DFT results

| compound | symmetry | system | measured | theory | remark | result |
|---|---|---|---|---|---|---|
| tetragonal Na3GaI4 | I4/mmm | ε_[110] = +3%, uniaxial | - | AM05 | - | volume per atom 35.0 Å³/atom |
| rhombohedral K4HgP2 | R-3m | +1% equibiaxial strain in (11-20) | unstrained K4HgP2 (R-3m): volume = 35.78 Å³/atom (diffraction) | CHGNet 0.3.0 (machine-learned potential) | - | volume per atom 36.2 Å³/atom |
| Ir6NiRu | Cmmm | +2.4% biaxial strain in the (001) plane | - | PBEsol | - | volume per atom 14.1 Å³/atom |
| trigonal Al3B5N5Sb3 | P3m1 | - | - | r²SCAN | - | density of states within about 0.4 eV of the Fermi energy 0.331 states/eV per atom |
| orthorhombic Zr2Ag2Mg3Sn | Fmmm | - | - | rMS-RPBEl | doubtful: it includes the strain energy of another functional's geometry | enthalpy of formation -0.19 eV/atom |
| orthorhombic Ag2PbS3 | Cmc2_1 | - | - | r²SCAN | - | volume per atom 25.4 Å³/atom |
| monoclinic AgYS2O8 | C2/m | in the AgInS2O8 lattice | - | r²SCAN | - | calculated minimum direct band gap 4.187 eV |
| CrPSe3 | C2/m | - | - | LDA | - | density of states within about 0.2 eV of the Fermi energy 0.380 states/eV per atom; spin polarisation of the electronic states near the Fermi level -8.57 %; maximum atom-resolved spin moment 2.555 μ_B |
| orthorhombic SrCaZnP2 | Cmc2_1 | - | - | AM05 | - | volume per atom 22.9 Å³/atom |
| C4H10Se | P21 | - | - | HSE06+D3(BJ) | - | calculated bandgap 4.75 eV |
| LiSbO2 | P4/nmm | - | - | r²SCAN+D3(BJ) | - | enthalpy of formation -1.66 eV/atom |
| hexagonal CaPt3Si2 | P6/mmm | - | - | SevenNet-l3i5 (machine-learned potential) | - | c44 38.35 GPa; Poisson's ratio from the Hill-averaged bulk and shear moduli 0.366; longitudinal acoustic velocity (polycrystalline average) 4.350 km s⁻¹; polycrystalline transverse sound velocity 1.998 km s⁻¹; θD from elastic constants 259.1 K |
| tetragonal ReNi4 | I4/m | - | - | LDA | - | calculated bandgap 0.00 eV |
| trigonal Ga6NAs5 | P3m1 | - | - | r²SCAN | - | enthalpy of formation -0.31 eV/atom |
| MnOF | P41212 | - | - | PBEsol | not the ground state | maximum atom-resolved spin moment 3.393 μ_B |
| H8NC3Cl | P21/c | -1.2% uniaxial strain along [010] | - | r²SCAN | without LO-TO splitting | top zone-centre optical mode 3131 cm⁻¹ |
| cubic HfPdNiAl | F-43m | - | - | r²SCAN | - | volume per atom 15.1 Å³/atom |
| hexagonal Hf6RhPb2 | P-62m | ε_[0001] = -1%, uniaxial | - | PET-OMAD-S (machine-learned potential) | - | volume per atom 21.1 Å³/atom |
| CsIF2 | P63/mmc | - | - | BLYP | - | enthalpy of formation -2.12 eV/atom |
| CuGeIn2O5 | P3m1 | - | - | rev-vdW-DF2 | - | enthalpy of formation -1.14 eV/atom |
| trigonal SnPt2SSe5 | P3m1 | +1% equibiaxial strain in (0001) | - | LDA+SOC | - | density of states within about 0.2 eV of the Fermi energy 0.158 states/eV per atom |
| trigonal TiMo3Se7Te | P3m1 | - | - | r²SCAN+D3(BJ) | - | enthalpy of formation -0.78 eV/atom |
| orthorhombic RuSi | Pmmn | - | RuSi (phase not stated): formation enthalpy = -67 kJ/mol (298 K) | PBEsol | - | enthalpy of formation -0.53 eV/atom |
| tetragonal U2Pd2Sn | P4/mbm | - | - | LDA | doubtful: it includes the strain energy of another functional's geometry | enthalpy of formation -0.07 eV/atom |